First-principles data

## RaPt5 (P6/mmm, hexagonal)
DFT (r2SCAN) results
mean atomic volume: 19.8 Å3/atom

## ZnC6O8N2·2H2O (C2/c, monoclinic)
r2SCAN+rVV10 results
mean atomic volume: 9.6 Å3/atom

## TaNbO2N2 (C2/m, monoclinic)
DFT (r2SCAN) results
mean atomic volume: 13.5 Å3/atom

## PdV2Se6 (C2/m)
r2SCAN+rVV10 results
mean atomic volume: 20.3 Å3/atom

## CoNb4Te4 (Pbam, orthorhombic)
r2SCAN+rVV10 results
mean atomic volume: 26.0 Å3/atom

## Ag2CdSnSe2S2 (C2)
r2SCAN+rVV10 results
mean atomic volume: 25.7 Å3/atom

## Ca2NiPtP2 (Pmc21)
DFT (r2SCAN) results
mean atomic volume: 18.7 Å3/atom

## AgNbO3 (Cmcm, orthorhombic)
hybrid DFT (HSE06) results
mean atomic volume: 12.1 Å3/atom
expt.: AgNbO3 (Pbcm): volume 12.15 Å³/atom (292 K, diffraction)

## Dy6TmS8 (Fm-3m, cubic)
DFT (r2SCAN) results
mean atomic volume: 22.1 Å3/atom

## SrGa2S4 (Cccm, orthorhombic)
r2SCAN+rVV10 results
mean atomic volume: 23.4 Å3/atom

## Li18Ta17TcO36 (P3m1, trigonal)
DFT (r2SCAN) results
mean atomic volume: 9.5 Å3/atom

## La12Y11BiO24(O2)12 (Cm, monoclinic)
DFT (r2SCAN) results
mean atomic volume: 14.2 Å3/atom

## VFeB (P-62m, hexagonal)
DFT (r2SCAN) results
mean atomic volume: 9.5 Å3/atom

## Cu3Ga (P63/mmc)
DFT (r2SCAN) results
mean atomic volume: 12.1 Å3/atom

## CdZnSeS (I212121)
DFT (r2SCAN) results
mean atomic volume: 23.8 Å3/atom

## AgHgBr3 (Cmc21, orthorhombic)
r2SCAN+D4 results
mean atomic volume: 29.8 Å3/atom

## ordered YTe0.5S0.5 (R3m, rhombohedral)
DFT (r2SCAN) results
mean atomic volume: 25.0 Å3/atom

## VFe14Ge (Pm-3m, cubic)
DFT (r2SCAN) results
mean atomic volume: 11.9 Å3/atom

## Na5Hf2F13 (C2/m, monoclinic)
DFT (r2SCAN) results
mean atomic volume: 13.0 Å3/atom
expt.: volume 13.40 Å³/atom (293 K, diffraction)

## Li2In3SbO8 (R-3m, rhombohedral)
DFT (r2SCAN) results
mean atomic volume: 12.8 Å3/atom

## KMgAsO4 (Pc), no spin
DFT (r2SCAN) results
mean atomic volume: 16.0 Å3/atom

## La3Co2TlSn6 (Cmmm, orthorhombic)
r2SCAN+rVV10 results
mean atomic volume: 24.6 Å3/atom

## HfZr5C6 (C2/m, monoclinic)
revTPSS results
mean atomic volume: 12.8 Å3/atom

## Sc16W16PN47 (P1)
r2SCANh results
mean atomic volume: 11.7 Å3/atom